LaSeF (lanthanum fluoride selenide) (No. 187) / PET-OMAD-S (machine-learned potential) / B0 63 GPa
AgZr2Sn (No. 139) / GGA-PBEsol / B0 118 GPa
YScIn2N4 (No. 123) / PET-OMat-S (machine-learned potential) / B0 157 GPa
KRbLaYTe3S (No. 6) / GGA-PBEsol / B0 29 GPa
NaAlTe2 (No. 166) / MACE-MPA-0 (machine-learned potential) / B0 30 GPa
Sc2SSe2 (Immm) / PET-MAD-S 1.6+D3(BJ) (machine-learned potential) / B0 54 GPa
Rh3Pd2PtO6 (No. 12) / GGA-PBEsol / B0 212 GPa
Tl2SrPb2Se4 (No. 12) / GGA-PBEsol / B0 24 GPa
Ta2TiN3 (Amm2) / GGA-PBEsol / B0 324 GPa
Cu2InGaO4 (No. 10) / PET-OMAD-S (machine-learned potential) / B0 146 GPa
Co9CuPd2 (No. 71) / EAM (force field) / B0 167 GPa
Zn4Hf3SnO12 (No. 2) / MACE-MPA-0 (machine-learned potential) / B0 173 GPa
RhAs2 (rhodium diarsenide) (No. 14) / PET-OMAD-S (machine-learned potential) / B0 136 GPa
CaPt2Zn3 (P6/mmm) / GGA-PBEsol / B0 117 GPa
Hg3SSe2 (I-4m2) / PET-OMat-S (machine-learned potential) / B0 43 GPa
Ca2AlTaO6 (No. 225) / SevenNet-0+D3(BJ) (machine-learned potential) / B0 184 GPa
Co6CuRuAl4 (No. 107) / GGA-PBEsol / B0 188 GPa
CoNiVSi3 (I212121) / PET-OMat-S (machine-learned potential) / B0 157 GPa
zincblende beryllium sulfide (No. 216), external pressure of 3 GPa / AFQMC / B0 112 GPa; vs observed: BeS (F-43m) at ambient pressure: bulk modulus = 105 GPa
Cs2Li2SSe (No. 99) / GGA-PBEsol / B0 22 GPa
cinnabar-type mercury selenide / GGA-PBEsol / B0 31 GPa; vs observed: HgSe (F-43m): bulk modulus = 51.66 GPa (ultrasonic elastic constants)
Ag2Ni3In (No. 166) / GGA-PBEsol / B0 141 GPa
FeNi7 (No. 225) / GGA-PBEsol / B0 229 GPa
CdSiSb2 (No. 122) / r²SCAN / B0 51 GPa
SrVAsO6 (P312) / GGA-PBEsol / B0 112 GPa
Nb8TaW3 (No. 12) / r²SCAN / B0 204 GPa
In2CO (No. 166) / HSE / B0 141 GPa
Cs2Ac2SeS3 (No. 6) / PET-OMat-S (machine-learned potential) / B0 31 GPa
CdSnSe (No. 156) / GGA-PBEsol / B0 49 GPa
MgHfSb (P4/nmm) / HSE / B0 79 GPa
RbAg3TeSe (No. 156) / GGA-PBEsol / B0 13 GPa
Fe6CoNi3 (No. 38) / PET-OMat-S (machine-learned potential) / B0 158 GPa